Computed values

| crystal | symmetry | system | experiment | functional | remark | result |
|---|---|---|---|---|---|---|
| CsLiHgSe2 | I-4m2 | - | - | DD-r2SCANH | - | theoretical minimum direct energy gap 2.081 eV |
| argutite (GeO2) | - | +3% shear strain between [001] and [110] | unstrained GeO2 (rutile-type, P42/mnm): highest zone-centre phonon = 873 cm⁻¹ (300 K, micro-Raman spectroscopy) | HSE12s | without LO-TO splitting | maximum zone-center phonon frequency (no LO-TO splitting) 900 cm⁻¹ |
| InAlO2 | P63/mmc | - | - | vdW-DF2 | - | lowest zone-center optical phonon frequency (negative if imaginary) 38.68 cm⁻¹ |
| InGa2AlO6 | P1 | - | - | PBEsol | - | average electron effective mass 0.24 m₀ |
| CrB-type TaB | - | +0.8% biaxial strain in the (001) plane | - | rSCAN | - | density of states within about 0.2 eV of the Fermi energy 0.211 states/eV per atom; mean Fermi velocity ⟨vF⟩ 6.592 10⁵ m/s |
| CuGeSiP3 | Cm | - | - | r2SCAN | - | lowest zone-center optical phonon frequency (negative if imaginary) 89.01 cm⁻¹; Tr(κL)/3 at 300 K 29.86 W/(m K); average lattice thermal conductivity of the isotopically pure crystal at 300 K 30.69 W/(m K) |
| MnP-type PdSi | Pnma | -3.6% biaxial strain in the (100) plane | unstrained PdSi (Pnma): volume = 14.51 Å³/atom (diffraction) | HSE03 | - | cell volume per atom 14.2 Å³ per atom |
| AgCdGaSe3 | Cm | - | - | r2SCAN+D3(BJ)-ATM | - | average electron effective mass 0.08 m₀ |